DFT results

| compound | space group | case | method | remark | computed direct gap Eg,dir [eV] | experiment |
|---|---|---|---|---|---|---|
| defect chalcopyrite CdGa2Se4 | - | (110)-plane biaxial strain: +0.75% | HSE06@PBE | - | 2.204 | unstrained CdGa2Se4 (I-4): smallest direct gap 2.5 eV (photoconductivity) |
| SnSi4C5 | R3m | at 3 GPa | r²SCAN | - | 3.028 | - |
| fluorite CaF2 | - | +1% biaxial strain in (001), no Poisson relaxation | GGA-PBEsol | - | 7.012 | unstrained CaF2 (Fm-3m): smallest direct gap 12.1 eV (far-UV reflectance) |
| HgMgSe2 | P3m1, #156 | - | DFT-LDA | - | 0.154 | - |
| MgZnGe2O6 | R3, #146 | - | HSE06@PBE | - | 4.978 | - |
| Sr2ZrSnO6 | I4/m, #87 | +2.25% biaxial strain in (001), no Poisson relaxation | rSCAN | - | 4.365 | - |
| Zn4GeSiO8 | I-4, #82 | +2.4% shear deformation between [001] and [100] | GGA-PBEsol | - | 2.380 | - |
| LiAlO2 | R-3m, #166 | - | DFT-LDA | - | 4.114 | - |
| 3R-MoSSe | R3m, #160 | - | GW (G0W0@PBE) | - | 2.040 | - |
| Ga2Al3As5 | R3m, #160 | (10-10)-plane biaxial strain: -4.5% | GGA-PBE | - | 0.789 | - |
| Zr3HfO8 | Pmm2, #25 | +2% [001] uniaxial strain | GGA-PBEsol | - | 4.233 | - |
| LaYAl2O6 | P4/mmm, #123 | -1.6% [001] uniaxial strain | PBE0@PBE | - | 5.785 | - |
| LiAlTe2 | R-3m, #166 | - | PBE+D3(BJ) | doubtful: the gap is so narrow that the bands may be crossed or inverted | 0.551 | - |
| Al3P2As | P3m1, #156 | - | GW (G0W0@PBE) | - | 3.181 | - |
| SrBa2F6 | P-3m1, #164 | - | GGA-PBE | - | 6.449 | - |
| tetragonal SiS2 | - | (001)-plane biaxial strain: +1.6% | WC | - | 3.072 | - |
| Sr2ZnN2 | I4/mmm, #139 | (100)-plane biaxial strain: -2% | HSE06@PBE | - | 1.795 | - |
| skippenite (Bi2Se2Te) | R-3m | +1.6% uniaxial strain along [11-20] | DFT-LDA | - | 0.397 | unstrained Bi2Se2Te (alloy, R-3m): band gap 0.25 eV (ARPES at 10-80 K) |
| cubic PbTiO3 | Pm-3m, #221 | - | GW (G0W0@PBE) | - | 2.832 | - |
| Au2S3 | Fdd2 | - | GGA-PBE | doubtful: the gap is so narrow that the bands may be crossed or inverted | 0.138 | - |
| HfO2 | P42/nmc | at 15 GPa | r²SCAN | - | 5.403 | HfO2 (monoclinic, P21/c) at ambient pressure: smallest direct gap 5.61 eV (powder, 300 K, diffuse reflectance) |
| WMoS2Se2 | P3m1, #156 | (0001)-plane biaxial strain: -1% | PBE+D3(BJ) | - | 1.555 | WMoS2Se2 (alloy, P63/mmc): optical gap 1.74 eV (nanostructure, UV-Vis absorbance) |
| Sb2SSeTe | R3m | -0.75% biaxial strain in the (0001) plane | revPBE+D3(BJ) | - | 0.611 | - |
| cubic NaNbO3 | - | - | mBJ | - | 3.362 | NaNbO3 (Pbcm): smallest direct gap 4.45 eV (295 K, spectroscopic ellipsometry) |
| PbSi5Ge6 | Cm, #8 | - | HSE | - | 0.531 | - |
| W4S3Se4Te | P3m1, #156 | pressurized to 1 GPa | HSE06@PBE | - | 1.197 | - |
| orthorhombic InS | Pnnm, #58 | pressurized to 1 GPa | PBE0@PBE | - | 2.737 | InS (orthorhombic, Pnnm) at ambient pressure: smallest direct gap 2.58 eV (single crystal, 10 K, optical absorption) |
| In2GaAlO6 | Cm, #8 | (001)-plane biaxial strain: +4.5% | HSE06@PBE | - | 3.024 | - |
| Ga2Al2SbAs3 | Cm, #8 | - | GGA-PBE | - | 0.512 | - |
| MgSn2O3 | - | two-dimensional structure | PBE0@PBE | - | 3.896 | - |
| HgZnGa4S8 | C2, #5 | - | GGA-PBE | - | 1.639 | - |
| HfSiN2O | Cm, #8 | - | HSE06@PBE | - | 4.497 | - |